DFT results

crystal & symmetry & observed & functional & remark & result \\
\hline
KAuH$_2$ & I4/mcm & - & PBEsol, on the structure from r²SCAN+rVV10 & - & electronic part of the relative permittivity from the PBEsol functional 6.02 \\
HfIrGa$_2$ & Cmcm & - & DFT-r2SCAN & - & enthalpy of formation -0.70 eV atom⁻¹ \\
Sb$_2$OS$_2$ & P-1 & - & DFT-HSE06 & - & theoretical smallest direct band-gap energy E$_g$,dir 0.89 eV \\
Ni$_3$Pb$_2$S$_2$ & I2$_1$3 & - & DFT-PBE & - & enthalpy of formation -0.33 eV atom⁻¹ \\
Li$_2$CoGeO$_4$ & Pc & - & r²SCAN+U & - & theoretical E$_g$ 3.14 eV \\
Sc$_2$MnAl$_3$ & R-3m & - & DFT-r2SCAN & the magnetic order is undecided & maximum on-site magnetic moment 3.41 Bohr magnetons; magnetization 0.00 T; abs(P(E$_F$)) 0.0 %; min(E$_{non}$-FM) − E$_{FM}$ -3 meV per magnetic atom \\
Fe$_3$Co$_4$Ga & Im-3m & - & DFT-PBE & - & crystallographic density D$_x$ 8.42 g/cm³; energy relative to competing phases 23 meV per atom; crystal binding energy relative to isolated atoms 4.80 eV atom⁻¹; Fermi-level density of states 0.44 per eV per atom \\
Ti$_3$Ni$_2$Al$_{11}$ & I4/mmm & - & DFT-r2SCAN & - & crystallographic density D$_x$ 3.95 g/cm³; energy relative to competing phases 8 meV per atom; crystal binding energy relative to isolated atoms 4.43 eV atom⁻¹; Fermi-level density of states 0.39 per eV per atom \\
CdAu$_2$F$_8$ & I4/m & - & DFT-r2SCAN & - & enthalpy of formation -1.50 eV atom⁻¹ \\
Mn$_8$Al$_7$Si$_9$ & P4mm & - & DFT-r2SCAN & the magnetic order is undecided & total magnetic moment per atom 0.04 μB per atom \\
KLiS$_2$O$_7$ & P1 & - & PBE0 & - & E$_g$ (PBE0) 8.30 eV \\
YOCl & P4/nmm & volume 16.75 Å³/atom (diffraction) & HSE06+D3 & - & average volume per atom 16.2 Å3/atom \\